When 2H-CuAlO2 (P63/mmc) is calculated with MACE-MPA-0+D3(BJ) (machine-learned potential), the volume is 10.1 Å³ per atom. Experimentally, CuAlO2 (P63/mmc) has a volume of 9.99 Å³/atom (diffraction).